First-principles data

When CuSi2P3 (space group Imm2) is calculated with r²SCAN, the a is 3.676 Å, the unit-cell parameter b is 11.02 Å, the lattice parameter c is 5.273 Å, the ρ_calc is 3.306 g/cc and the average distance from each atom to its closest neighbor is 2.234 Å. We ran r²SCAN on AuAg2In (space group I4/mmm) and found that its a is 4.110 Å, its lattice parameter c is 8.694 Å, its ρ_calc is 11.93 g/cc and its average distance from each atom to its closest neighbor is 2.906 Å. As measured, TeO3 (R-3c) has a = 4.908, c = 13.061 Å (diffraction) and a density of 5.07 g/cm³. When tellurium trioxide (TeO3) (space group R-3c) is calculated with r²SCAN, the a is 4.936 Å, the lattice parameter c is 13.06 Å, the ρ_calc is 6.348 g/cc, the average distance from each atom to its closest neighbor is 1.914 Å, the minimum first-shell coordination distance d_min of Te is 1.914 Å and the distance from Te to its farthest first-shell neighbor is 1.914 Å. When Ba6SrCa2Zn3 (space group Cmm2) ((001) in-plane biaxial strain of +3%) is calculated with r²SCAN, the a is 5.857 Å, the unit-cell parameter b is 17.61 Å, the lattice parameter c is 10.69 Å, the ρ_calc is 3.576 g/cc, the average distance from each atom to its closest neighbor is 3.562 Å and the minimum first-shell coordination distance d_min of Ca is 3.244 Å. We ran r²SCAN on Ga4B2As3Sb3 (space group P3m1) ((0001) in-plane biaxial strain of +0.5%) and found that its a is 4.014 Å, its lattice parameter c is 19.66 Å, its ρ_calc is 5.390 g/cc, its average distance from each atom to its closest neighbor is 2.369 Å, its minimum first-shell coordination distance d_min of As is 2.064 Å and its distance from As to its farthest first-shell neighbor is 2.434 Å. When MgAgCl3 (space group R-3) ((0001) in-plane biaxial strain of +1.5%) is calculated with r²SCAN, the a is 6.620 Å, the lattice parameter c is 17.83 Å, the ρ_calc is 3.511 g/cc, the average distance from each atom to its closest neighbor is 2.538 Å, the minimum first-shell coordination distance d_min of Cl is 2.516 Å and the distance from Cl to its farthest first-shell neighbor is 2.627 Å. When CsRbOsO2F4 (space group Cm) (-3% biaxial strain in the (001) plane) is calculated with r²SCAN, the a is 10.11 Å, the unit-cell parameter b is 6.068 Å, the lattice parameter c is 5.064 Å, the ρ_calc is 5.524 g/cc, the average distance from each atom to its closest neighbor is 2.120 Å and the minimum first-shell coordination distance d_min of Cs is 2.991 Å. When AgGaP2Se5S (space group P1) is calculated with HSE06+D3, the a is 6.287 Å, the unit-cell parameter b is 6.306 Å, the lattice parameter c is 7.133 Å, the ρ_calc is 4.691 g/cc and the average distance from each atom to its closest neighbor is 2.253 Å. When K4H2ClBr (space group P2/m) is calculated with HSE, the a is 7.509 Å, the unit-cell parameter b is 4.332 Å, the lattice parameter c is 7.560 Å, the ρ_calc is 1.959 g/cc, the average distance from each atom to its closest neighbor is 3.006 Å and the conventional unit cell angle β is 109.3 °. In the lab, La3Al (Pm-3m) shows a = 5.053 Å (single crystal, 100 K, single-crystal X-ray diffraction) and a density of 5.576 g/cm³ (cubic, X-ray density). When La3Al (space group Pm-3m) is calculated with GGA-PBEsol, the a is 4.887 Å, the ρ_calc is 6.314 g/cc and the average distance from each atom to its closest neighbor is 3.455 Å. We ran HSE on ordered Mg0.5Hg0.5Te (space group P-4m2) ((001) in-plane biaxial strain of +0.5%) and found that its a is 4.647 Å, its lattice parameter c is 6.417 Å, its ρ_calc is 5.754 g/cc, its average distance from each atom to its closest neighbor is 2.812 Å, its minimum first-shell coordination distance d_min of Te is 2.801 Å and its distance from Te to its farthest first-shell neighbor is 2.846 Å. When InGaAsSb (space group Pmm2) (-1.5% strain applied along the [100] axis) is calculated with r²SCAN, the a is 4.246 Å, the unit-cell parameter b is 4.335 Å, the lattice parameter c is 12.37 Å, the ρ_calc is 5.561 g/cc, the average distance from each atom to its closest neighbor is 2.613 Å and the minimum first-shell coordination distance d_min of Ga is 2.509 Å. When Ag2ZrCl6 (space group R-3) (-1% biaxial strain in the (0001) plane) is calculated with r2SCAN+D3(BJ), the a is 6.519 Å, the lattice parameter c is 17.67 Å, the ρ_calc is 3.981 g/cc, the average distance from each atom to its closest neighbor is 2.500 Å, the minimum first-shell coordination distance d_min of Zr is 2.474 Å and the distance from Zr to its farthest first-shell neighbor is 2.474 Å. When K2Mg2PBi (space group P4mm) is calculated with r²SCAN, the a is 4.662 Å, the lattice parameter c is 8.028 Å, the ρ_calc is 3.490 g/cc and the average distance from each atom to its closest neighbor is 3.014 Å. When Pt2Ag3 (space group R-3m) is calculated with r²SCAN, the a is 2.803 Å, the lattice parameter c is 35.69 Å, the ρ_calc is 14.64 g/cc and the average distance from each atom to its closest neighbor is 2.803 Å. When Zr3S2Se4 (space group P-3m1) is calculated with r2SCAN+rVV10, the a is 3.752 Å, the lattice parameter c is 18.23 Å, the ρ_calc is 4.884 g/cc and the average distance from each atom to its closest neighbor is 2.650 Å. We ran HSE on InAl2P2Sb (space group Imm2) and found that its a is 4.100 Å, its unit-cell parameter b is 4.141 Å, its lattice parameter c is 17.50 Å, its ρ_calc is 3.940 g/cc, its average distance from each atom to its closest neighbor is 2.473 Å and its average distance from P to its 4 nearest neighbors is 2.455 Å. We ran HSE on Mg2PdO4 (space group Cmmm) and found that its a is 5.962 Å, its unit-cell parameter b is 8.473 Å, its lattice parameter c is 2.991 Å, its ρ_calc is 4.815 g/cc and its average distance from each atom to its closest neighbor is 2.022 Å. We ran GGA-PBEsol on Au4AgIn (space group C2/m) and found that its a is 4.979 Å, its unit-cell parameter b is 8.942 Å, its lattice parameter c is 4.980 Å, its ρ_calc is 15.94 g/cc, its average distance from each atom to its closest neighbor is 2.896 Å and its conventional unit cell angle β is 108.3 °. As measured, GaTaO4 (P2/c) has a = 4.592, b = 5.569, c = 4.965 Å (powder, Rietveld refinement, on the paper's own axes). We ran r²SCAN on wolframite-type gallium tantalate (-0.5% strain applied along the [100] axis) and found that its a is 4.571 Å, its unit-cell parameter b is 5.586 Å, its lattice parameter c is 4.974 Å, its ρ_calc is 8.228 g/cc, its average distance from each atom to its closest neighbor is 1.925 Å and its minimum first-shell coordination distance d_min of Ga is 1.951 Å. When cuprous chromite (CuCrO2) (space group Cmcm) is calculated with GGA-PBEsol, the a is 2.958 Å, the unit-cell parameter b is 4.923 Å, the lattice parameter c is 11.49 Å, the ρ_calc is 5.856 g/cc, the average distance from each atom to its closest neighbor is 1.868 Å and the minimum first-shell coordination distance d_min of Cu is 1.835 Å. We ran r²SCAN on BaSr2Tl3S3Cl3 (space group Cm) ((001) in-plane biaxial strain of -2%) and found that its a is 7.395 Å, its unit-cell parameter b is 12.81 Å, its lattice parameter c is 8.395 Å, its ρ_calc is 4.931 g/cc, its average distance from each atom to its closest neighbor is 2.968 Å and its minimum first-shell coordination distance d_min of Sr is 2.928 Å. We ran r²SCAN on GaAl2N2P (space group Cm) and found that its a is 11.12 Å, its unit-cell parameter b is 3.358 Å, its lattice parameter c is 4.736 Å, its ρ_calc is 3.772 g/cc, its average distance from each atom to its closest neighbor is 1.981 Å and its conventional unit cell angle β is 114.5 °. We ran r²SCAN on Cu2HgGeS2Te2 (space group C2) ((010) in-plane biaxial strain of +2%) and found that its a is 12.77 Å, its unit-cell parameter b is 5.697 Å, its lattice parameter c is 5.963 Å, its ρ_calc is 6.133 g/cc, its average distance from each atom to its closest neighbor is 2.416 Å and its minimum first-shell coordination distance d_min of Te is 2.609 Å. When TaMnCoGa (space group F-43m) is calculated with GGA-PBEsol, the a is 5.871 Å, the ρ_calc is 11.96 g/cc, the average distance from each atom to its closest neighbor is 2.542 Å and the average distance from Ta to its 8 nearest neighbors is 2.542 Å. We ran HSE on Y3Sc2InN6 (space group C2/m) and found that its a is 10.54 Å, its unit-cell parameter b is 4.749 Å, its lattice parameter c is 6.663 Å, its ρ_calc is 5.832 g/cc, its average distance from each atom to its closest neighbor is 2.289 Å and its conventional unit cell angle β is 108.4 °. When ScSeF (space group C2/m) (+0.75% biaxial strain in the (001) plane) is calculated with HSE06+D3, the a is 9.470 Å, the unit-cell parameter b is 3.766 Å, the lattice parameter c is 6.363 Å, the ρ_calc is 4.394 g/cc, the average distance from each atom to its closest neighbor is 2.336 Å and the minimum first-shell coordination distance d_min of F is 2.183 Å. We ran r²SCAN on Cd2SiS4 (space group I-42m) and found that its a is 5.978 Å, its lattice parameter c is 9.706 Å, its ρ_calc is 3.650 g/cc and its average distance from each atom to its closest neighbor is 2.248 Å. When ZnTiF6 (space group R-3) is calculated with r²SCAN (remark: doubtful: two programs disagree under PBEsol), the a is 5.146 Å. We ran r²SCAN on Rb2GeSeTe (space group P21/m) and found that its a is 9.139 Å, its unit-cell parameter b is 4.428 Å, its lattice parameter c is 10.26 Å, its ρ_calc is 3.682 g/cc, its average distance from each atom to its closest neighbor is 2.896 Å and its conventional unit cell angle β is 102.2 °. We ran r²SCAN on AlBAs2 (space group P-4m2) (+0.8% strain applied along the [001] axis) and found that its a is 3.652 Å, its lattice parameter c is 5.460 Å, its ρ_calc is 4.279 g/cc, its average distance from each atom to its closest neighbor is 2.225 Å, its minimum first-shell coordination distance d_min of B is 2.164 Å and its distance from B to its farthest first-shell neighbor is 2.164 Å. We ran r²SCAN on MgBeCd4Se2Te4 (space group C2) (+1% uniaxial strain along [010]) and found that its a is 6.224 Å, its unit-cell parameter b is 18.76 Å, its lattice parameter c is 6.232 Å, its ρ_calc is 5.255 g/cc, its average distance from each atom to its closest neighbor is 2.599 Å and its minimum first-shell coordination distance d_min of Cd is 2.682 Å.